Compound	Space group	Case	Method	Remark	Result	lab value
Si5C3	Cm	(010) surface, 6.4 Å film	PBEsol	doubtful: the gap is so narrow that the bands may be crossed or inverted	calculated direct gap Eg,dir 0.103 eV	-
naquite (FeSi)	-	(001) surface, 11.1 Å thin film	PBEsol	doubtful	electron work function 4.65 eV	-
indium telluride (InTe)	R3m	-	PBE+D3	doubtful: the gap is so narrow that the bands may be inverted	electron effective mass 0.05 mₑ	InTe (tetragonal, I4/mcm): electron mass 0.09 m_e
hafnium zirconium nitride (HfZrN2)	I4_1/amd	(001) surface, 4.6 Å thin film	r2SCAN	-	electron work function 2.72 eV	-
Hf3Si3N8	R3	-	PBEsol	-	electron effective mass 0.97 mₑ	-
tantalum niobium nitride (TaNbN2)	Cmc2_1	-	PET-OMat-S (machine-learned potential)	-	lowest optical phonon frequency at Γ (imaginary shown as negative) 176.0 cm-1	-
tantalum niobium oxide (TaNbO5)	Pmc2_1	neutral O vacancy (next to 1 Nb and 1 Ta), 28-site supercell	PBE	-	average nearest-neighbor outward relaxation at the defect site 0.448 Å; maximum host-atom displacement Δr_max 0.471 Å	-
cesium aluminum sulfide (CsAlS2)	Fd-3m	-	LDA	-	volume 31.4 Å³ per atom	-
ScInSi2O7	C2	neutral Si vacancy, 33-atom host supercell, chemical potentials taken from the elemental phases	r²SCAN+rVV10	doubtful: it includes the strain energy of another functional's geometry	defect formation energy 15.77 eV	-
Si5Ge3Sn2	R3m	-	PET-OMat-S (machine-learned potential)	-	compression modulus 62 GPa	-
zirconium telluride (ZrTe2)	P-3m1	Ta-for-Zr substitution, 25% Ta doping, +1.5% biaxial strain in the (0001) plane	LDA	-	D(E) averaged from about 0.4 eV below to about 0.4 eV above EF 0.438 states/eV per atom	-
Pb2Mg4I11Br	Pm	-	PBEsol+D3(BJ)	-	orientationally averaged effective hole mass (harmonic average) 0.928 mₑ; ΔH_mix relative to PbMg2I6 (R3m) and PbMg2Br6 (R3m) 1.655 meV per atom	-
Nb-Mo compound NbMo2	Fmmm	(100) surface, 7.9 Å thin film	RPBE	-	electron work function 3.22 eV	-
Al5AsSb4	Cm	-	PET-OMAD-S (machine-learned potential)	-	polycrystalline shear wave velocity 2.679 km s⁻¹; Debye characteristic temperature from elastic data 293.0 K	-
In2Au3Sb5	R3m	-	PBEsol	-	D(E) averaged from about 0.2 eV below to about 0.2 eV above EF 0.591 states/eV per atom	-
1T-TiSe2	P-3m1	Sb-for-Se substitution, sublattice concentration 1/18	GFN1-xTB (tight binding)	doubtful: it relaxed to a cell whose proportions differ from the given one's by over 8%	D(E) averaged from about 0.4 eV below to about 0.4 eV above EF 1.009 states/eV per atom	-
Fe5Ni	Cmmm	(010) surface, 5.9 Å film	PBE	-	total magnetic moment per atom 2.31 μB/atom	-
Cs2Pb2BrCl5	I4/mmm	-	PET-OMAD-S+D3(BJ) (machine-learned potential)	-	compression modulus 26 GPa	-
yttrium cobalt boride (YCo3B2)	P6/mmm	-	MACE-MPA-0 (machine-learned potential)	-	volume 10.8 Å³ per atom	volume 11.11 Å³/atom (diffraction)
scandium indium nitride (Sc3In2N5)	Immm	(010) surface, 4.6 Å thin film	PBE	-	valence band maximum below the vacuum level 3.97 eV	-
GeSiO4	Pmn2_1	(100) surface, 5.6 Å thin film	LDA	-	calculated band gap 2.78 eV	-
Ge2SiH	-	two-dimensional structure, Cl-terminated in place of the outermost H	PBEsol	-	valence band maximum below the vacuum level 5.81 eV	-
rubidium cadmium scandium nitride (RbCdScN2)	P-4m2	-	PBE	-	calculated maximum gap around the Fermi energy 0.371 eV; calculated energy gap between occupied and unoccupied states 0.371 eV	-
yttrium cobalt silver antimonide (Y2CoAgSb2)	R3m	(11-20) surface, 6.8 Å thin film	PBEsol	-	surface energy γ 1.19 J/m2	-